DFT results

We ran PBE0@PBE on Ga2AlAsSb2 in Imm2 ((001) biaxial strain, ε = -1%) and found that its calculated direct band gap is 1.534 eV.

When wurtzite CdS in P63mc (+0.8% biaxial strain in the (0001) plane) is calculated with hybrid DFT (HSE06), the calculated direct band gap is 1.918 eV. Experimentally, unstrained CdS (P63mc) has a band gap of 2.58 eV (at 1.3 K).

We ran DFT-PBE on WMoS3Se in Cm (+1.5% biaxial strain in the (100) plane) and found that its calculated direct band gap is 1.457 eV.

We ran GW (G₀W₀@PBE) on CaSe in Fm-3m (constrained to the CaS lattice) and found that its calculated direct band gap is 4.459 eV. Experiment gives unstrained CaSe (NaCl structure, Fm-3m) a smallest direct gap of 4.9 eV (2 K, at X).